DFT results

Q: What does r2SCAN meta-GGA give for Zn8Pt2Pd [Immm]?
A: The formation energy is -0.42 eV per atom.

Task: estimate the r2SCAN meta-GGA result for Ti5Ge2Sb2 [Cmce].
Answer: density 6.43 g/cm³, energy above competing phases -3 meV/atom, cohesive energy 4.70 eV/atom and states at Fermi level 0.56 per eV per atom

Q: What does r2SCAN+U give for manganochromite (manganese chromite)?
A: The volume is 10.8 Å³ per atom.
Measurements on it find a volume of 10.72 Å³/atom (diffraction).

Q: What does r2SCAN meta-GGA give for Zn22Ni3 [C2/m]?
A: The formation energy is -0.13 eV per atom.

Task: estimate the r2SCAN meta-GGA result for CoBaSi2 [Cmcm] (spin-paired calculation).
Answer: formation energy -0.20 eV per atom

Q: What does r2SCAN meta-GGA give for Sr6YAlB6O18 [R-3]?
A: The volume is 12.1 Å³ per atom.

Task: estimate the r2SCAN meta-GGA result for the (01-11) surface of Sc3OsCu2 [P-3m1].
Answer: work function 3.28 eV

Task: estimate the r2SCAN+U result for chromium jarosite (KCr3S2O14H6).
Answer: bulk modulus 58 GPa